First-principles data

BiO2 (dibismuth tetroxide) (C2/c) was studied in r²SCAN+rVV10, where its volume equals 14.0 Å³/atom. Measurements on BiO2 (C2/c) find a volume of 13.98 Å³/atom (diffraction).
Ti5TaB9 (Cmcm) was studied in r2SCAN meta-GGA, where its energy of formation equals -1.03 eV/atom.
a (110)-oriented Tc2Al surface (I4/mmm) was studied in r2SCAN meta-GGA, where its work function equals 4.68 eV.
Within r²SCAN+rVV10, a (1-20)-oriented Tl2Re3Cl18 surface (P1) (remark: may be polar) is found to have a surface energy of 0.15 J/m2.
LiCu5V2O8 (P-42m) was studied in r²SCAN+U+rVV10, where its volume equals 11.4 Å³/atom.
Ni2SiO5 (P-1) was studied in r²SCAN+U, where its largest atomic moment equals 1.55 μB, its magnetisation equals 0.28 T, its size of the spin polarisation at Fermi level equals 100 % and its lead of parallel spins over the best other order equals 5 meV per magnetic atom.
Within HSE06 hybrid DFT, TiVO2 (P63/mmc) is found to have a largest atomic moment of 2.11 μB, a magnetisation of 0.00 T and a lead of parallel spins over the best other order of -291 meV per magnetic atom.
Within r²SCAN+rVV10, Pd2O(SO4) (I-42d) is found to have an energy of formation of -0.94 eV/atom.